{"compound": "BaS3", "space_group": "Aea2, orthorhombic", "system": "(010) face, 8.6 Å thick film", "method": "r2SCAN meta-GGA", "CBM depth below vacuum [eV]": 3.11}
{"compound": "AlAsIn2N2", "space_group": "Imm2, orthorhombic", "method": "vdW-DF2", "electronic DOS in a window of about ±0.4 eV centered on the Fermi energy [states/eV per atom]": 0.045}
{"compound": "Ga2Al2PSbAs2", "space_group": "Pm", "method": "r2SCAN meta-GGA", "mean nearest-neighbour (NN) distance of arsenic for a coordination number of 4 [Å]": 2.467, "mean nearest-neighbour (NN) distance of antimony for a coordination number of 4 [Å]": 2.610}
{"compound": "Co4Ge6Sr", "space_group": "I-42m, tetragonal", "system": "(001) face, 4.3 Å thick film", "method": "HSE06 hybrid DFT", "electronic DOS in a window of about ±0.2 eV centered on the Fermi energy [states/eV per atom]": 0.468}
{"compound": "CMg2Rh6", "space_group": "Fm-3m, cubic", "method": "r2SCAN meta-GGA", "cell parameter a [Å]": 7.861}
{"compound": "Al4AuPt3Y2", "space_group": "P-4m2, tetragonal", "system": "Pd on the Pt site (4-fold site), 1-in-12 replacement", "method": "r2SCAN meta-GGA", "energy of substitution [eV]": 0.44}
{"compound": "Bi2S3Sb2Se3", "space_group": "Pmc2_1, orthorhombic", "system": "isolated sheet, 1-layer slab", "method": "HSE06+D3(BJ)", "remark": "doubtful: it includes the strain energy of another functional's geometry", "E_form [eV atom⁻¹]": -0.18}
{"compound": "Fe2MnNi", "space_group": "I4/mmm, tetragonal", "method": "DFT (PBEsol)", "remark": "doubtful", "electronic DOS in a window of about ±0.4 eV centered on the Fermi energy [states/eV per atom]": 1.023, "spin polarization ratio near the Fermi energy [%]": -24.43, "maximum atom-resolved spin moment [μB]": 2.247}
{"compound": "γ-GaSe", "space_group": "R3m", "system": "Be substituting for Ga (site 1 of 2), 1 in 14", "method": "HSE06+D3(BJ)", "theoretical maximum gap around the Fermi energy [eV]": 1.518, "theoretical energy of the lowest unoccupied state relative to the highest occupied state [eV]": 0.000, "measured": "undoped GaSe (R3m): band gap = 2.0 eV"}
{"compound": "RuPdSi4", "space_group": "R-3m", "system": "Al substituting for Si (4-fold site), 25% Al", "method": "r2SCAN meta-GGA", "electronic DOS in a window of about ±0.4 eV centered on the Fermi energy [states/eV per atom]": 0.458}
{"compound": "MoRh2Al", "space_group": "P4/mmm", "method": "MACE-MPA-0 (machine-learned potential)", "average volume per atom [Å³/atom]": 14.1}
{"compound": "WSTe", "system": "sheet", "method": "optPBE-vdW", "ionization potential [eV]": 5.18}
{"compound": "calcite-type TiBO3", "space_group": "R-3c", "system": "neutral O vacancy, 40-atom cell", "method": "HSE06 hybrid DFT", "net spin magnetisation per cell [μB]": 8, "maximum atom-resolved spin moment [μB]": 0.810}
{"compound": "C4LuMn4Sc", "space_group": "F222, orthorhombic", "method": "HSE06 hybrid DFT", "average volume per atom [Å³/atom]": 10.7}
{"compound": "BiLa6Se5", "space_group": "C2/m, monoclinic", "method": "r2SCAN meta-GGA", "E_form [eV atom⁻¹]": -2.08}
{"compound": "CuIn2Te4", "space_group": "P-42m, tetragonal", "method": "DFT (PBEsol)", "average volume per atom [Å³/atom]": 31.6}